First-principles data

YGe2TaO8 (space group I-4m2); MACE-MPA-0 (machine-learned potential); bulk modulus: 186 GPa
ZnGa2ZrN4 (space group I-4); DFT-PBEsol; volume per atom: 12.4 Å^3/atom
ScHf4Ti (space group Amm2), under biaxial strain of +2.4% in the (100) plane; DFT-PBEsol; lowest Γ-point phonon frequency excluding acoustic modes (imaginary reported as negative): 89.11 1/cm
HfZr3Cu2 (space group P4mm); mBEEF; volume per atom: 18.8 Å^3/atom
Cu3S2 (space group R32), on the lattice of Pd3S2; DFT (LDA) (remark: doubtful: the average over energy may be far from the value at the Fermi level itself, and can even change the other way); average DOS within approximately ±0.2 eV of the Fermi level: 1.037 states/eV per atom
Na3Li3TePo2 (space group Imm2); DFT-HSE06; calculated direct band gap: 2.518 eV
LuCuS2 (space group P-421m); MS1; formation energy per atom: -1.34 eV/atom
Mg4GeSe5 (space group I4/m), under biaxial strain of +1.5% in the (001) plane; DFT-r2SCAN (remark: without LO-TO splitting); highest Γ-point phonon frequency: 213 1/cm
Hf4Al (space group I4/m); DFT-r2SCAN; volume per atom: 20.9 Å^3/atom
CsKNa2Se2 (space group P4mm); DFT-HSE06; mass density: 3.269 g cm⁻³; average nearest-neighbor distance ⟨dNN⟩: 3.152 Å; cell parameter a: 4.890 Å; cell length c: 7.984 Å; avg. NN distance at the Se site (4 neighbors): 2.944 Å
LaSO (space group I4/mmm); DFT-PBEsol (remark: without LO-TO splitting); highest Γ-point phonon frequency: 492 1/cm [experimental value: LaSO (Cmce): highest zone-centre phonon 498 cm⁻¹ (powder, Raman)]
GaBP2 (space group R3m), under biaxial strain of +3% in the (0001) plane; DFT-HSE06; calculated direct band gap: 1.771 eV
BaRu2Sb2 (space group I4/mmm); DFT-PBEsol; mass density: 8.264 g cm⁻³; average nearest-neighbor distance ⟨dNN⟩: 2.771 Å; cell parameter a: 4.453 Å; cell length c: 11.82 Å; avg. NN distance at the Ru site (4 neighbors): 2.573 Å
L12 CrNi3, uniaxial strain ∥ [001]: -2%; SevenNet-l3i5 (machine-learned potential); strain-induced change in total energy: 2.122 meV/atom; longitudinal stress in uniaxial tension (+) or compression (−): -3.020 GPa
Sc2HfN3 (space group P-3m1); r²SCAN+SOC; volume per atom: 11.4 Å^3/atom
tin tetrachloride (SnCl4) (space group I-42m); vdW-DF-cx (remark: without LO-TO splitting); highest Γ-point phonon frequency: 364 1/cm